Ti5MoCo4 [P4/mmm] by r2SCAN+rVV10 -> electronic density of states near the Fermi level (within about 0.2 eV) 0.973 states/eV per atom
monoclinic ordered MoSi$_{0.75}$Ge$_{0.25}$ [C2/m, no. 12] by DFT (PBEsol) (remark: doubtful: it relaxed to a cell whose proportions differ from the given one's by over 8%) -> electronic density of states near the Fermi level (within about 0.2 eV) 0.727 states/eV per atom, Hill-averaged shear modulus G$_H$ 82.50 GPa, Hill Young's modulus E$_H$ 218.3 GPa, Hill-averaged Poisson ratio 0.323, polycrystalline longitudinal sound velocity 6.406 km s⁻¹, S-wave velocity of the polycrystalline material 3.276 km s⁻¹
tetragonal V$_3$NbPt$_4$ [I4/mmm, no. 139], lattice parameters set to Co$_4$NbV$_3$ values by r2SCAN meta-GGA -> electronic density of states near the Fermi level (within about 0.2 eV) 0.613 states/eV per atom
trigonal SnCoCuAu [P3m1, no. 156], at 15 GPa by HSE06 hybrid DFT -> electronic density of states near the Fermi level (within about 0.2 eV) 0.255 states/eV per atom, average Fermi velocity 6.767 10⁵ m/s
Mo [Im-3m], +1.6% biaxial strain in the (110) plane, other dimensions held by DFT-LDA -> electronic density of states near the Fermi level (within about 0.2 eV) 0.608 states/eV per atom, average Fermi velocity 7.941 10⁵ m/s, strain energy 16.21 meV atom⁻¹, average of the two in-plane principal stresses (tension taken as positive) 10.10 GPa
NiAs-type ScTe [P6$_3$/mmc, no. 194], +3% axial strain in the [11$\bar{2}$0] direction by r2SCAN+SOC -> electronic density of states near the Fermi level (within about 0.2 eV) 0.792 states/eV per atom, strain energy 4.612 meV atom⁻¹, σ$_{uniaxial}$ (tensile > 0) 1.580 GPa
Hf4ZnO2S [P-6m2] by DFT-LDA -> electronic density of states near the Fermi level (within about 0.2 eV) 0.662 states/eV per atom
orthorhombic ordered HfSi$_{0.5}$Ge$_{0.5}$ [Amm2, no. 38], lattice parameters set to Ti$_2$SiGe values by DFT (PBEsol) -> electronic density of states near the Fermi level (within about 0.2 eV) 0.210 states/eV per atom, direction-averaged Drude plasma frequency 3.842 eV, direction-averaged ρλ 23.90 10⁻¹⁶ Ω m²
RhCuTe4 [P2/m], +1.6% uniaxial strain along [100] by r2SCAN+D3(BJ) -> electronic density of states near the Fermi level (within about 0.2 eV) 0.330 states/eV per atom
cubic CdLi$_2$F$_6$ [Fm$\bar{3}$m, no. 225] by MGGAC (remark: doubtful: a missing or small moment may come from starting with too little spin, or none) -> electronic density of states near the Fermi level (within about 0.2 eV) 0.716 states/eV per atom
BaCu [R-3m] by DFT (PBEsol) -> electronic density of states near the Fermi level (within about 0.2 eV) 0.640 states/eV per atom, free-carrier plasma energy in the c direction 2.552 eV, direction-averaged ρλ 27.85 10⁻¹⁶ Ω m², product of resistivity and electron mean free path in the ab plane 25.02 10⁻¹⁶ Ω m², out-of-plane (c-axis) ρλ product 35.98 10⁻¹⁶ Ω m²
tetragonal GaAuCuBO$_4$ [I$\bar{4}$, no. 82] by r2SCAN meta-GGA -> electronic density of states near the Fermi level (within about 0.2 eV) 0.604 states/eV per atom
orthorhombic Ni$_2$Nb [Cmcm, no. 63], -0.8% equibiaxial strain in (001) by LAK -> electronic density of states near the Fermi level (within about 0.2 eV) 0.468 states/eV per atom
Pt2Cu3 [R-3m], +2.4% biaxial strain in the (0001) plane, other dimensions held by HSE06 hybrid DFT -> electronic density of states near the Fermi level (within about 0.2 eV) 0.298 states/eV per atom, strain energy 21.34 meV atom⁻¹, average of the two in-plane principal stresses (tension taken as positive) 9.741 GPa
B1 TaC, +4.5% axial strain in the [110] direction by r2SCAN meta-GGA -> electronic density of states near the Fermi level (within about 0.2 eV) 0.308 states/eV per atom, average Fermi velocity 9.659 10⁵ m/s, direction-averaged Drude plasma frequency 8.298 eV, direction-averaged ρλ 7.083 10⁻¹⁶ Ω m², σ$_{uniaxial}$ (tensile > 0) 20.41 GPa [experimental value: unstrained TaC (Fm-3m): plasma energy = 7.9 eV (fit to optical phase data)]
monoclinic V$_2$NiTe$_4$ [C2/m, no. 12] by DFT (PBEsol) -> electronic density of states near the Fermi level (within about 0.2 eV) 0.803 states/eV per atom
trigonal Hf$_3$STe$_5$ [P3m1, no. 156] by HSE06 hybrid DFT -> electronic density of states near the Fermi level (within about 0.2 eV) 0.102 states/eV per atom
tetragonal Rh$_3$RuMo$_2$Si$_2$ [I4mm, no. 107], -2.4% axial strain in the [110] direction by DFT-LDA -> electronic density of states near the Fermi level (within about 0.2 eV) 0.444 states/eV per atom
hexagonal ZnV$_2$N [P6$_3$/mmc, no. 194], lattice parameters set to Ti$_2$ZnN values by AM05 -> electronic density of states near the Fermi level (within about 0.2 eV) 0.682 states/eV per atom
tetragonal Bi$_2$SmO$_4$Cl [P4/mmm, no. 123] by DFT-LDA -> electronic density of states near the Fermi level (within about 0.2 eV) 1.045 states/eV per atom, degree of spin polarisation around E$_F$ 99.51 %, maximum atom-resolved spin moment 5.074 μB
MoRu2Ni2 [I4mm] by DFT-LDA -> electronic density of states near the Fermi level (within about 0.2 eV) 1.197 states/eV per atom
trigonal Mo$_6$Ta$_2$Ti [P$\bar{3}$1m, no. 162] by LAK -> electronic density of states near the Fermi level (within about 0.2 eV) 0.692 states/eV per atom
tetragonal Ni$_2$ZrSi$_2$ [I4/mmm, no. 139], at 10 GPa by r2SCAN meta-GGA -> electronic density of states near the Fermi level (within about 0.2 eV) 0.541 states/eV per atom
Au2CoSnS4 [I-42m] by AM05 -> electronic density of states near the Fermi level (within about 0.2 eV) 0.635 states/eV per atom